Simulation summary

| crystal | symmetry | case | measured | functional | remark | computed VBM–CBM gap [eV] |
|---|---|---|---|---|---|---|
| iron gallium aluminum boride (Fe4GaAlB4) | Cmmm | ferromagnetic (001) planes stacked antiferromagnetically | - | PBEsol | - | 0.00 |
| Cd2ZnTe3 | P3m1 | P3m1 order with 17% unlike pairs | - | HSE06@PBE | - | 1.31 |
| WMoSe4 | - | sheet | - | HSEsol | doubtful: the step to a band edge, which was taken from another method's bands, may not hold here | 0.25 |
| platinum silicide | P6_3/mmc | - | PtSi (B31, Pnma): band gap 0 eV (a metal, no gap) | LDA | - | 0.00 |
| tantalum palladium sulfide (Ta2PdS6) | C2/m | uniaxial [010] strain of +3% | Ta2PdS6 (C2/m): band gap 0.82 eV (nanostructure, 3 layers) | LDA | - | 0.00 |
| scheelite-type lead(II) tungstate | I4_1/a | external pressure of 6 GPa | PbWO4 (I41/a) at ambient pressure: optical gap 4.2 eV (room-temperature reflectance maximum) | HSEsol | - | 4.01 |
| indium aluminum nitride (In5AlN6) | P31m | - | - | SCAN | - | 0.58 |
| Ca-Li-Bi compound CaLiBi | P4/nmm | - | - | HSE06 | - | 1.28 |
| VMoS3Se | - | isolated sheet | - | PBEsol | - | 0.00 |
| barium strontium tantalum oxide (BaSrTa2O6) | Amm2 | uniaxial strain ∥ [100]: +2.4%, transverse dimensions constant | - | PBEsol | - | 0.00 |
| cubic barium titanium oxide | Pm-3m | +2.4% equibiaxial strain in (111) | unstrained BaTiO3 (Pm-3m): band gap 3.41 eV (thermal gap from high-temperature equilibrium conductivity (above 600 C), conductivity minimum vs PO2) | HSE06 | - | 2.86 |
| PbHgSeTe | P63mc | +2.4% biaxial strain in the (0001) plane | - | LDA | - | 0.37 |
| zinc-blende cadmium selenide | - | - | band gap 1.7 eV (zincblende, 300 K) | GW (G0W0 from PBEsol) | - | 1.21 |
| tantalum tungsten sulfide (TaWS4) | P-6m2 | uniaxial [11-20] strain of +1.6% | - | optB88-vdW | - | 0.00 |
| La2WO6 | P212121 | +1% uniaxial strain along [010] | - | PBEsol | - | 3.34 |
| zirconium tungsten vanadium oxide (Zr2WVO8) | Cmmm | -1% equibiaxial strain in (001) | - | PBEsol | - | 0.00 |
| indium gallium aluminum nitride (In2GaAl3N6) | Cm | - | - | PBEsol | - | 1.67 |
| ZnCl2 | R-3m | - | - | PBE+D3(BJ) | - | 4.21 |
| Al3PAsSb | Cm | +3% biaxial strain in the (001) plane | - | r²SCAN+D3(BJ) | - | 1.26 |
| lanthanum bismuth aluminum oxide (LaBiAl2O6) | P4_2/mcm | uniaxial [100] strain of +0.5% | - | PBEsol | - | 2.84 |
| TlGaPAs | I-4m2 | - | - | PBEsol | - | 0.00 |
| α-gallia | R-3c | - | band gap 5.1 eV (α, corundum) | HSE06@PBE | - | 4.41 |
| MgZnGeO4 | Imma | +1% uniaxial strain along [100] | - | AM05 | - | 1.91 |
| MoOSe | P4/nmm | - | - | PBEsol | - | 0.00 |
| wurtzite aluminum antimonide | - | - | AlSb (F-43m): band gap 1.58 eV (indirect) | GW (G0W0 from LDA) | - | 1.33 |
| Ru-Cu-Al compound RuCu2Al6 | I4/mmm | external pressure of 3 GPa | - | vdW-DF-cx | - | 0.00 |
| palladium zirconium phosphide (PdZrP2) | P4/nmm | constrained to the NiZrP2 lattice | - | PBEsol | - | 0.00 |
| BaCaZr2O6 | Imm2 | +4.5% shear strain between [001] and [010] | - | HSE06@PBE | - | 5.54 |
| CaC2-type barium peroxide | - | - | - | HSE06 | - | 3.86 |
| AgLiTa2O6 | Cmmm | at 12 GPa | - | SCAN | - | 1.63 |
| lithium manganese iridium oxide (Li7Mn4IrO12) | C2 | - | - | HSE06 | - | 1.75 |
| YNbO4 | P-4m2 | - | YNbO4 (C2/c): optical gap 4.3 eV (luminescence excitation spectrum) | GW (G0W0 from PBE) | - | 2.77 |